DFT results

* ZrOTe (P4/nmm): r2SCAN+rVV10, at 300 K with vibrations equilibrium volume at 300 K (r2SCAN + phonons) 20.14 Å^3/atom
* Sc<sub>3</sub>Pt<sub>3</sub>BeSi<sub>2</sub> (P-62m): DFT (r2SCAN) ρ<sub>calc</sub> 9.26 g/cc, decomposition energy ΔE<sub>d</sub> (compound minus competing phases) 5 meV atom⁻¹, cohesive energy per atom 5.86 eV per atom, DOS(E<sub>F</sub>) 0.47 per eV per atom
* Cs<sub>3</sub>I<sub>2</sub>Cl<sub>3</sub> (P4/mmm): r2SCAN+rVV10 net magnetization 0.0 Bohr magnetons per atom
* VCl2 (Pnn2): r2SCAN+U+rVV10 cell volume per atom 21 Å^3/atom
* MgSbS<sub>2</sub>Br (C2/m): DFT (r2SCAN) r2SCAN electronic dielectric constant 6.49
* β-TiCl<sub>3</sub> (P6<sub>3</sub>/mcm), double counting: following, kelvin: 600: PBEsol+DMFT at 600 K percentage of magnetic-ion-derived states at the poorer edge of the DMFT gap E<sub>g</sub>, reported as 0 if E<sub>g</sub> is zero or set by a wide band 0.0 %
* BaIrP (P2<sub>1</sub>3): DFT (r2SCAN) ρ<sub>calc</sub> 8.72 g/cc, decomposition energy ΔE<sub>d</sub> (compound minus competing phases) 19 meV atom⁻¹, cohesive energy per atom 5.26 eV per atom, DOS(E<sub>F</sub>) 0.28 per eV per atom
* SrBiO<sub>2</sub>Cl (Cmcm): hybrid DFT (HSE06) computed lowest direct bandgap 4.58 eV, computed electronic band gap E<sub>g</sub> with SOC included 4.22 eV, ρ<sub>calc</sub> 5.98 g/cc, decomposition energy ΔE<sub>d</sub> (compound minus competing phases) 7 meV atom⁻¹; vs expt.: band gap = 3.5 eV (powder)
* pyrite-type PdAs<sub>2</sub>: DFT (r2SCAN) ρ<sub>calc</sub> 7.77 g/cc, decomposition energy ΔE<sub>d</sub> (compound minus competing phases) -103 meV atom⁻¹, cohesive energy per atom 3.63 eV per atom, DOS(E<sub>F</sub>) 0.15 per eV per atom; vs expt.: density = 7.935 g/cm³ (pyrite, 298 K)
* K<sub>2</sub>ZnAc<sub>2</sub>S<sub>5</sub> (P3m1): hybrid DFT (HSE06) computed energy gap 3.0 eV
* CuHgI3 (C2221): r2SCAN+rVV10 K<sub>0</sub> 21 GPa
* ordered UAs<sub>0.5</sub>P<sub>0.5</sub> (P6<sub>3</sub>/mmc): DFT (r2SCAN) net magnetization 0.0 Bohr magnetons per atom
* Cr<sub>2</sub>Ta<sub>4</sub>O<sub>13</sub> (C2/m): r2SCAN+U E<sub>f</sub> -3.0 eV per atom
* MnFeAs (Pnma): DFT (PBE) E<sub>f</sub> -0.1 eV per atom
* Ba2CuWO6 (C2/c): DFT (r2SCAN) net magnetization 0.0 Bohr magnetons per atom
* NaLuMgSe<sub>3</sub> (R3m): hybrid DFT (HSE06) computed lowest direct bandgap 3.57 eV